First-principles data

AuMnS2 (#166), constrained to the AuCoS2 lattice / PBEsol / minimum optical phonon frequency ω_min at the Γ point (imaginary modes negative): 84.23 cm^-1
Ba2CaB2S6 (#12) / HSE06 / cell length a: 11.52 Å / unit cell dimension b: 6.555 Å / lattice constant c: 8.066 Å / density ρ: 3.291 g/cm^3 / ⟨dNN⟩: 2.166 Å / conventional unit cell angle β: 118.8 deg
Ni (nickel) (#223) / AM05 / calculated bandgap: 0.00 eV [observed: Ni (Fm-3m): band gap 0 eV (a metal, no gap)]
ZrPtS3Te (P3m1), +1% biaxial strain in the (0001) plane / LDA / volume per atom: 21.3 Å³/atom
Ru5RhAl6 (#123) / PBEsol / volume per atom: 13.2 Å³/atom
Mg2Cd2SeS3 (#44) / PET-OMAD-S (machine-learned potential) / shear modulus (VRH average): 40.23 GPa / Young's modulus (Voigt–Reuss–Hill average): 102.2 GPa / maximum phonon frequency at Γ (simulation cell): 280.6 cm^-1 / mixing enthalpy with respect to I41/amd MgCdS2 and I41/amd MgCdSe2: 10.87 meV atom⁻¹ / ν_VRH: 0.270 / longitudinal wave speed cL in a polycrystal: 5.152 km s⁻¹
YFCl2 (P63/mmc) / HSE06+BSE / ground-state direct-exciton binding energy: 1.014 eV / lowest dipole-allowed exciton energy: 5.136 eV / refractive index n at 589 nm with electron-hole interaction: 1.863
Pd9InSb2 (#164), shear strain of +6.75% between the [0001] and [1-100] directions / SevenNet-0 (machine-learned potential) / minimum optical phonon frequency ω_min at the Γ point (imaginary modes negative): 25.87 cm^-1
orthorhombic germanium monosulfide (#62), under uniaxial strain of +1.6% in the [001] direction / r2SCAN+rVV10 / volume per atom: 21.3 Å³/atom [observed: unstrained GeS (Pnma): volume 20.48 Å³/atom (diffraction)]
K2Mg3GeP4 (#21) / r2SCAN (remark: without LO-TO splitting) / highest-frequency Γ mode without LO–TO splitting: 386 cm^-1
InGeS3 (#162) / rVV10 / bulk elastic modulus: 47 GPa
SrPb3S4 (Cmmm) / PBEsol (remark: doubtful) / mean electronic dielectric constant ε∞: 12.15 / orientationally averaged refractive index in the long-wavelength limit: 3.486